Task: estimate the r2SCAN result for Ba2SbAs (P212121).
Answer: ρ 4.87 g/cm^3, energy relative to competing phases 24 meV atom⁻¹ and cohesive energy 3.62 eV/atom

Q: What does r2SCAN give for Mn3N2 (P63/mmc)?
A: The formation enthalpy is -0.43 eV/atom.
In experiments on Mn3N2 (η, I4/mmm), the formation enthalpy is -191.6 kJ/mol, or -0.39722 eV/atom (298 K).

Task: estimate the r2SCAN result for RbSrBi (R-3m).
Answer: magnetization M 0.00 μ_B/atom

Task: estimate the r2SCAN result for CaAu3Al2 (P6/mmm).
Answer: formation enthalpy -0.58 eV/atom

Task: estimate the HSE06 result for NaLiHg2Cl6 (Pmc21).
Answer: calculated minimum direct energy gap 3.92 eV

Task: estimate the r²SCAN+U result for Cr2F5 (C2/m).
Answer: formation enthalpy -2.85 eV/atom

Q: What does r2SCAN give for orthorhombic LaFeO3?
A: The proportion of oxygen p states at the valence band edge is 63 %.

Q: What does r²SCAN+rVV10 give for LaThI6 (I4/m)?
A: The formation enthalpy is -1.43 eV/atom.

Q: What does r2SCAN give for KAgC2 (P4/mmm)?
A: The ρ is 2.96 g/cm^3, the energy relative to competing phases is 345 meV atom⁻¹ and the cohesive energy is 4.42 eV/atom.

Q: What does r2SCAN give for Hf3NiIr2Al3 (P-62m)?
A: The magnetization M is 0.00 μ_B/atom.

Task: estimate the r²SCAN+U+rVV10 result for Cs2CoCl5 (P4/mmm).
Answer: ρ 3.31 g/cm^3 and energy relative to competing phases 55 meV atom⁻¹

Q: What does r2SCAN give for AgPbF4 (I4/mcm)?
A: The V/N is 15.8 Å³/atom.

Task: estimate the r²SCAN+rVV10 result for LaTeBr (Pmmn).
Answer: formation enthalpy -1.97 eV/atom

Q: What does PBE give for HfSi2N4 (I-4)?
A: The magnetization M is 0.00 μ_B/atom.

Q: What does r²SCAN+rVV10 give for Ba2EuO2I2 (I4/mmm) (remark: the magnetic order is undecided)?
A: The magnetization M is 1.00 μ_B/atom.

Task: estimate the r²SCAN+U result for RbFe2OCl5 (P-1).
Answer: calculated minimum direct energy gap 2.51 eV

Task: estimate the HSE06 result for Tl2PbSb2Te5 (R3m).
Answer: calculated minimum direct energy gap 0.41 eV

Task: estimate the r2SCAN result for NiAs-type PtBi.
Answer: K0 119 GPa

Q: What does PBE give for U2BN (R-3m)?
A: The ρ is 15.15 g/cm^3, the energy relative to competing phases is 122 meV atom⁻¹, the cohesive energy is 6.76 eV/atom and the electronic density of states at the Fermi level N(EF) is 1.58 per eV per atom.

Q: What does r2SCAN give for LiMgAlF6 (P-31c)?
A: The formation enthalpy is -3.69 eV/atom.

Task: estimate the PBE result for BeCO3 (Pma2).
Answer: ρ 2.17 g/cm^3, energy relative to competing phases -24 meV atom⁻¹ and cohesive energy 6.12 eV/atom

Q: What does r2SCAN give for RbCa2Ta3O10 (Amm2)?
A: The magnetization M is 0.00 μ_B/atom.

Q: What does PBE give for UCu2Si2 (I4/mmm)?
A: The magnetization M is 0.00 μ_B/atom.
As measured, UCu2Si2 (I4/mmm) has a net moment of 0.35 μB/atom (at 2 K, by magnetisation measurements, on a single crystal).

Q: What does PBE give for Cs2TlVS4 (I-42m)?
A: The ρ is 3.97 g/cm^3, the energy relative to competing phases is 31 meV atom⁻¹ and the cohesive energy is 3.63 eV/atom.

Q: What does HSE06+D3 give for Cs2BeHBr3 (Pnma)?
A: The formation enthalpy is -1.39 eV/atom.

Task: estimate the PBE result for SrPtAl2 (Cmcm).
Answer: ρ 6.20 g/cm^3, energy relative to competing phases -54 meV atom⁻¹, cohesive energy 4.31 eV/atom and electronic density of states at the Fermi level N(EF) 0.47 per eV per atom

Task: estimate the r²SCAN+U result for Co5F14 (P-1).
Answer: V/N 12.0 Å³/atom

Task: estimate the r²SCAN+U result for KMnF4 (P21/c).
Answer: ρ 3.28 g/cm^3 and energy relative to competing phases -17 meV atom⁻¹

Task: estimate the r2SCAN result for MnCuAs (P4/nmm).
Answer: ρ 6.50 g/cm^3, energy relative to competing phases 89 meV atom⁻¹ and cohesive energy 3.54 eV/atom

Task: estimate the PBE result for B33 ZrNi (Cmcm).
Answer: K0 139 GPa

Task: estimate the r²SCAN+rVV10 result for InSiSe3 (R-3).
Answer: ρ 5.05 g/cm^3, energy relative to competing phases -53 meV atom⁻¹ and cohesive energy 3.73 eV/atom

Q: What does r²SCAN+rVV10 give for WN2 (Pmmn)?
A: The ρ is 9.50 g/cm^3, the energy relative to competing phases is 258 meV atom⁻¹ and the cohesive energy is 6.26 eV/atom.
Measurements on WN2 (phase not stated) find a density of 7.7 g/cm³ (298 K).